At the RPBE level, BeZn3S3Se (R3m) shows a mean atomic volume of 20.5 A^3/atom.
At the HSE level, orthorhombic ordered SrZr0.5Ti0.5O3 (Pmm2) (with the lattice vectors of Ba2ZrTiO6) shows a calculated smallest direct gap of 4.292 eV.
According to LDA, tetragonal PtCo3Fe4 (P4/mmm) (with the lattice vectors of Fe4Co3Ni) has a near-Fermi-level density of states (DOS, window half-width ≈ 0.2 eV) of 1.122 states/eV per atom, a degree of spin polarisation around EF of -66.96 % and a maximum local spin moment of 2.590 μB.
At the GGA-PBE level, rhombohedral CrAuS2 (R-3m) (remark: not the ground state) shows a formation energy per atom of -0.17 eV per atom.
According to LDA, tetragonal Cs4F2ICl (P4/mbm) (remark: doubtful: it includes the strain energy of another functional's geometry) has a relative energy vs. P4/m ordering of 13.61 meV atom⁻¹.
At the PET-OMat-S+D3(BJ) (machine-learned potential) level, monoclinic ZrHf2S6 (C2/m) shows a mean atomic volume of 21.6 A^3/atom.
According to GGA-PBEsol, cubic Ta3HfC4 (Pm-3m) has a mean atomic volume of 11.2 A^3/atom.
At the GGA-PBEsol level, 4H-silicon carbide (under biaxial strain of -4.5% in the (0001) plane) (remark: without LO-TO splitting) shows a highest optical phonon frequency at Γ of 960 cm⁻¹. When unstrained SiC (3-layer polytype, F-43m) is measured, the highest zone-centre phonon is 795 cm⁻¹ (Raman).
According to GGA-PBEsol, Ag2PbSnTe4 (I-4) (+1.6% biaxial strain in the (001) plane, other dimensions held) has a mean nearest-neighbour distance of 2.832 angstrom, a shortest Te nearest-neighbour distance of 2.777 angstrom and a maximum first-shell Te–neighbour separation r_max of 3.135 angstrom.
According to revPBE, trigonal copper gallium oxide (P3m1) (at 6 gigapascals) has an average electron speed at the Fermi level of 1.122 10⁵ m/s.
According to GGA-PBE, rock-salt TaC (Fm-3m) (-1.5% uniaxial strain along [001]) has a mean atomic volume of 11.0 A^3/atom. In the lab, unstrained TaC (Fm-3m) shows a volume of 11.04 Å³/atom (diffraction).
According to GGA-PBEsol, triclinic ordered AgGaSe0.5S1.5 (P1) (under biaxial strain of -1.2% in the (001) plane) has a lattice constant a of 6.658 angstrom, a b-axis lattice constant of 6.718 angstrom, a lattice parameter c of 8.020 angstrom, a density of 5.133 g/cm3, a mean nearest-neighbour distance of 2.327 angstrom and a shortest Ga nearest-neighbour distance of 2.172 angstrom.
According to GGA-PBEsol, orthorhombic ordered LiTa0.5Nb0.5O3 (Amm2) (at 5 gigapascals) has a mean atomic volume of 13.1 A^3/atom.
At the GGA-PBE level, tetragonal ZnGeSe2 (P4mm) shows a near-Fermi-level density of states (DOS, window half-width ≈ 0.2 eV) of 0.224 states/eV per atom and an average electron speed at the Fermi level of 5.576 10⁵ m/s.
According to LDA, trigonal MnCdTe2 (P-3m1) (-2% uniaxial strain parallel to [0001]) (remark: doubtful) has a near-Fermi-level density of states (DOS, window half-width ≈ 0.2 eV) of 0.730 states/eV per atom.
According to GGA-PBEsol, monoclinic YSc3B2N6 (Cm) has a shortest B nearest-neighbour distance of 1.326 angstrom and a maximum first-shell B–neighbour separation r_max of 1.355 angstrom.
At the MACE-MPA-0 (machine-learned potential) level, tetragonal CuRh2 (I4/mcm) (under biaxial strain of +0.5% in the (100) plane) shows an E_strain of 0.059 meV atom⁻¹ and an avg. in-plane stress (+ = tension) of 0.125 GPa.
According to PET-OMat-S (machine-learned potential), TiAl3 (Cmmm) has a mean atomic volume of 16.3 A^3/atom.
According to GGA-PBE, ScInO3 (R3c) (-1.5% biaxial strain in the (10-10) plane) has a hole eff. mass (directional harmonic avg.) of 1.863 m₀.
At the HSE06@PBE level, tetragonal magnesium orthosilicate (I4/mmm) (at 10 gigapascals) shows a calculated electronic band gap of 5.68 eV. Experiment gives Mg2SiO4 (forsterite, Pnma) at ambient pressure a band gap of 8.7 eV (300 K, normal-incidence specular reflectance).
At the r²SCAN level, tetragonal TlAuTe2 (I-4m2) (biaxially strained by -2.25% in the (001) plane, cell otherwise fixed) (remark: without LO-TO splitting) shows a highest optical phonon frequency at Γ of 135 cm⁻¹.
At the GGA-PBEsol level, rutile-type PdF2 (P42/mnm) shows a density of 5.983 g/cm3, a lattice constant a of 4.814 angstrom, a lattice parameter c of 3.458 angstrom and an avg. NN distance at the Pd site (6 neighbors) of 2.145 angstrom. Measurements on it find a density of 5.76 g/cm³ (tetragonal, 298 K) and a = 4.93, c = 3.38 Å (rutile).
At the GGA-PBEsol level, trigonal Ga3AuCo (P3m1) (with the lattice vectors of CoAuAl3) shows a calculated electronic band gap of 0.00 eV.
At the GGA-PBE level, cubic Fe4NaSb12 (Im-3) shows a total magnetic moment per atom of 0.18 μB/atom.
At the PBE+D3(BJ) level, monoclinic NbTa2Se2Te4 (Cm) (-1.5% uniaxial strain parallel to [001]) shows a mean atomic volume of 23.3 A^3/atom.
According to r2SCAN+D4, a nanosheet of Sb2Se2Te (+1.5% in-plane uniaxial strain perpendicular to the shortest lattice vector) has a CBM depth below vacuum of 4.75 eV.
According to PW91, trigonal ordered Cd0.5Zn0.5Se (P3m1) (at 6 gigapascals) has a minimum optical phonon frequency ω_min at the Γ point (imaginary modes negative) of 18.84 cm⁻¹.
According to GGA-PBEsol, monoclinic indium germanate (-0.5% uniaxial strain parallel to [001]) has a mean atomic volume of 13.0 A^3/atom. In experiments on unstrained In2Ge2O7 (C2/m), the volume is 12.54 Å³/atom (diffraction).
At the r²SCAN level, trigonal GaIn2Sb3 (P3m1) shows a ΘD (elastic) of 219.1 K.
According to PET-OMat-S (machine-learned potential), TaV5N6 (P-6m2) has a mean atomic volume of 9.0 A^3/atom.
According to r²SCAN, tetragonal NbLaSr2O6 (P4/mmm) has a formation energy per atom of -2.98 eV per atom.
According to GGA-PBE, Hf5TaN6 (Amm2) (-1.6% biaxial strain in the (001) plane) (remark: doubtful) has an E_strain of 11.70 meV atom⁻¹.